First-principles data

crystal	space group	case	method	remark	result	experimental value
NaPt3O4	Pm-3n	Sn substituting for Pt, 1 in 12	HSE06	-	DOS near EF (about ±0.4 eV) 0.092 states/eV per atom	-
Ni2AuCu	P4mm	(110) surface, 7.7 Å film	BEEF-vdW	-	total magnetic moment per atom 0.26 μ_B/atom	-
Ca3Se4Sn	Pm-3m	-	r2SCAN	-	bulk modulus B0 53 GPa	-
Cd3S3Te2Zn2	Cm	(010) slab, 4.2 Å thick	HSE06	-	specific surface energy 0.23 J m-2	-
CuP4	P21/c	-	PBEsol	-	DOS near EF (about ±0.2 eV) 0.351 states/eV per atom	-
O2SnV	R-3m	(11-20) slab, 9.1 Å thick	PBEsol	doubtful: the cells may be in different spin or electronic states, so their differences needn't come from the stated change	total magnetic moment per atom 0.23 μ_B/atom	-
Ir2Pt	Cmcm	Zn_Pt, on 1 of 12 sublattice sites	MS1	doubtful: it includes the strain energy of another functional's geometry	substitution energy -0.42 eV	-
InPt5	Cmmm	(010) slab, 17.9 Å thick	PBEsol	-	DOS near EF (about ±0.2 eV) 0.932 states/eV per atom	-
TiZn3	P63/mmc	(0001) surface, 10.7 Å film	vdW-DF-C09	-	DOS near EF (about ±0.2 eV) 0.858 states/eV per atom	-
CaGa2Ni2	I4/mmm	-	rMS-RPBEl	-	DOS near EF (about ±0.2 eV) 0.578 states/eV per atom	-
L12 Pd3Sn	Pm-3m	Mo substituting for Sn, 1 in 8	r2SCAN	-	substitution energy 2.37 eV	-
Ta14AuS2	R-3	Te substituting for S, 1 in 4	r2SCAN+SOC	doubtful: it includes the strain energy of another functional's geometry	substitution energy 3.49 eV	-
Au4LaMgZn2	R-3m	neutral V_La, 32 atoms per supercell, pure elements as reference	HSE06	doubtful: it includes the strain energy of another functional's geometry	E_form 4.31 eV	-
MoRe2S6Se4W2	Cm	-	rev-vdW-DF2	-	average volume per atom 18.9 A^3/atom	-
Au4Cu4Ge	I4/mmm	Cd_Au, on 1 of 12 sublattice sites	HSE06	-	DOS near EF (about ±0.4 eV) 0.231 states/eV per atom	-
Ag4Au5Zn4	I4/m	(110) slab, 14.2 Å thick	HSE06	-	work function 3.93 eV	-
4Hc-Se2Ta	-	Ag_Ta (site 1 of 2), on 1 of 12 sublattice sites	r2SCAN	-	DOS near EF (about ±0.4 eV) 0.627 states/eV per atom	-
Ba2LaNbO6	C2/m	-	SevenNet-0+D3(BJ) (machine-learned potential)	-	average volume per atom 16.4 A^3/atom	volume = 16.10 Å³/atom (diffraction)
Fr2NbRbTe4	I-42m	(100) slab, 13.8 Å thick	BEEF-vdW	doubtful: it includes the strain energy of another functional's geometry	specific surface energy 0.18 J m-2	-
CaRh2Si2	I4/mmm	Ge_Si, on 1 of 10 sublattice sites	optB88-vdW	doubtful: it includes the strain energy of another functional's geometry	substitution energy 0.48 eV	-
NiO5Ti2	Cmcm	-	r2SCAN+rVV10	-	largest on-site spin moment 1.653 μB	-
AlIrMgRh	F-43m	neutral Al_Rh, supercell of 32 atoms	r2SCAN	-	DOS near EF (about ±0.4 eV) 0.217 states/eV per atom	-
Cd2Hg2Se3Te	P1	Bi_Hg (next to 2 Se and 2 Te), on 1 of 8 sublattice sites	r2SCAN	-	substitution energy 1.13 eV	-
monoclinic BaIrO3	C2/m	Pb_Ir (site 4 of 4), on 1 of 6 sublattice sites	LDA	doubtful: the smearing may have much effect on the result	total spin moment ms of the cell 0.000 μB; largest on-site spin moment 0.001 μB	-
Au2Pd2V	I4/mmm	neutral Vac_Pd, 25 atoms per supercell, pure elements as reference	r2SCAN+D3(BJ)	doubtful: it includes the strain energy of another functional's geometry	E_form 2.19 eV	-
ordered NbW0.5Mo0.5	P4/mmm	neutral Nb_W, supercell of 32 atoms	PBEsol	-	DOS near EF (about ±0.4 eV) 0.678 states/eV per atom	-
Cr3Nb2Si	P63/mmc	neutral V_Nb, supercell of 36 atoms	HSEsol	-	DOS near EF (about ±0.4 eV) 0.460 states/eV per atom	-
CdP2Si	I-42d	vanadium incorporated on the cadmium sublattice, on 1 of 10 sublattice sites	PBEsol+DMFT	-	long-time d-shell moment in the paramagnet (maximum over sites) 2.875 μB; max. instantaneous d moment 3.065 μB	-
MoSi2-type Ti2Pd	I4/mmm	Re substituting for Pd, 1 in 9	r2SCAN+SOC	-	DOS near EF (about ±0.4 eV) 0.709 states/eV per atom	-
InAl2As3	Cc	(010) surface, 12.3 Å film	HSE06	-	specific surface energy 0.68 J m-2	-
AsSn2Te	P-3m1	-	BEEF-vdW	-	DOS near EF (about ±0.4 eV) 0.468 states/eV per atom	-
F6FrRu	R-3m	(11-20) slab, 8.1 Å thick	PBEsol	-	specific surface energy 0.07 J m-2	-